Computed values

formula, symmetry, case, theory, remark, result, lab value
Cd7HgS7Se, R3m, "neutral Se_S center (site 3 of 7), 48-atom simulation cell", hybrid DFT (HSE06), -, calculated width of the largest electronic gap close to EF 1.112 eV; calculated ε(lowest unoccupied) − ε(highest occupied) 1.112 eV, -
SrBi2SnO6, R3, -, hybrid DFT (HSE06), -, calculated width of the largest electronic gap close to EF 4.054 eV; calculated ε(lowest unoccupied) − ε(highest occupied) 4.054 eV, -
magnesium acetylide, P42/mnm, "Pd_Mg center, site fraction 1/16", optB88-vdW, doubtful: the cell's symmetry or starting geometry may have kept it from a lower structure, calculated width of the largest electronic gap close to EF 2.098 eV; calculated ε(lowest unoccupied) − ε(highest occupied) 2.098 eV, -
Hf2TiSiC4, P3m1, "Sc_Ti center, site fraction 1/4", r²SCAN+D3(BJ), "doubtful: the moment doesn't fit the electron count, so bands are partly filled on this k-mesh", calculated width of the largest electronic gap close to EF 0.918 eV; calculated ε(lowest unoccupied) − ε(highest occupied) 0.000 eV, -
ordered Hg0.6Zn0.4Se, Cm, "Cd_Hg center (site 2 of 3), site fraction 1/9", hybrid DFT (HSE06), -, calculated width of the largest electronic gap close to EF 0.553 eV; calculated ε(lowest unoccupied) − ε(highest occupied) 0.553 eV, -
WMo3S6Te2, Pm, -, GW (G₀W₀@r²SCAN), -, calculated width of the largest electronic gap close to EF 1.239 eV; calculated ε(lowest unoccupied) − ε(highest occupied) 1.239 eV, -
cubic boron arsenide, -, -, HSE12, -, calculated width of the largest electronic gap close to EF 2.085 eV; calculated ε(lowest unoccupied) − ε(highest occupied) 2.085 eV, band gap = 1.82 eV (zincblende)
ordered PbS0.75Te0.25, Cm, -, hybrid DFT (HSE06), -, calculated width of the largest electronic gap close to EF 0.751 eV; calculated ε(lowest unoccupied) − ε(highest occupied) 0.751 eV, -
LaYTl2S4, P2/m, -, LAK, -, calculated width of the largest electronic gap close to EF 2.147 eV; calculated ε(lowest unoccupied) − ε(highest occupied) 2.147 eV, -
Ag2HgGeS3Se, Cm, -, hybrid DFT (HSE06), -, calculated width of the largest electronic gap close to EF 1.063 eV; calculated ε(lowest unoccupied) − ε(highest occupied) 1.063 eV, -
Pb3SnO6, R-3, "In_Pb center (site 1 of 2), with 8.33% indium", DFT (PBEsol), "doubtful: the moment doesn't fit the electron count, so bands are partly filled on this k-mesh", calculated width of the largest electronic gap close to EF 1.013 eV; calculated ε(lowest unoccupied) − ε(highest occupied) 0.000 eV, -
Lu2GeSiO7, Cm, "neutral Cu_i center, 33-atom simulation cell", RS-DDH, doubtful, calculated width of the largest electronic gap close to EF 2.364 eV, -
ordered Sn0.75Ge0.25Se, Pmn21, -, hybrid DFT (HSE06), -, calculated width of the largest electronic gap close to EF 0.888 eV; calculated ε(lowest unoccupied) − ε(highest occupied) 0.888 eV, -
Rb3K2AuBi2, R-3m, -, AM05, -, calculated width of the largest electronic gap close to EF 0.232 eV; calculated ε(lowest unoccupied) − ε(highest occupied) 0.232 eV, -
BaSb2Al2O7, R32, "Ga_Al center, site fraction 1/8", hybrid DFT (HSE06), -, calculated width of the largest electronic gap close to EF 4.474 eV; calculated ε(lowest unoccupied) − ε(highest occupied) 4.474 eV, -
CaZnSbH, R3m, "S_Sb center, site fraction 1/8", hybrid DFT (HSE06), -, calculated width of the largest electronic gap close to EF 0.655 eV; calculated ε(lowest unoccupied) − ε(highest occupied) 0.000 eV, -
nickel dioxide, -, "N_O center in a sheet, site fraction 1/24", hybrid DFT (HSE06), -, calculated width of the largest electronic gap close to EF 2.239 eV; calculated ε(lowest unoccupied) − ε(highest occupied) 2.239 eV; total magnetic moment per cell 1 μ_B; highest spin moment of any atom 0.650 μ_B, -
InAl2BP4, Pm, "Si_P center (site 4 of 4), site fraction 1/16", hybrid DFT (HSE06), -, calculated width of the largest electronic gap close to EF 1.059 eV; calculated ε(lowest unoccupied) − ε(highest occupied) 0.000 eV, -
Pb2SnSTe2, P3m1, "Bi_Pb center (next to 6 Te), site fraction 1/8", hybrid DFT (HSE06), -, calculated width of the largest electronic gap close to EF 0.654 eV; calculated ε(lowest unoccupied) − ε(highest occupied) 0.000 eV, -
cadmium silicon phosphide, I-42d, "Zn_Cd center, with 10% zinc", r²SCAN+D3(BJ)-ATM, -, calculated width of the largest electronic gap close to EF 1.584 eV; calculated ε(lowest unoccupied) − ε(highest occupied) 1.584 eV, "undoped CdSiP2 (chalcopyrite, I-42d): band gap = 2.2 eV (298 K)"
Pb2SSe, Pm, -, hybrid DFT (HSE06), -, calculated width of the largest electronic gap close to EF 0.766 eV; calculated ε(lowest unoccupied) − ε(highest occupied) 0.766 eV, "PbS0.5Se0.5 (alloy, Fm-3m): band gap = 0.33 eV (300 K)"
MgCdZnO3, P-4m2, -, hybrid DFT (HSE06), -, calculated width of the largest electronic gap close to EF 2.268 eV; calculated ε(lowest unoccupied) − ε(highest occupied) 2.268 eV, -
CdI2-type SiS2, P-3m1, "C substituting for S, 1 in 48", rVV10, -, calculated width of the largest electronic gap close to EF 0.699 eV; calculated ε(lowest unoccupied) − ε(highest occupied) 0.699 eV, -
BiSbSeTe2, -, freestanding sheet, DFT (r2SCAN), -, calculated width of the largest electronic gap close to EF 0.859 eV; calculated ε(lowest unoccupied) − ε(highest occupied) 0.859 eV, -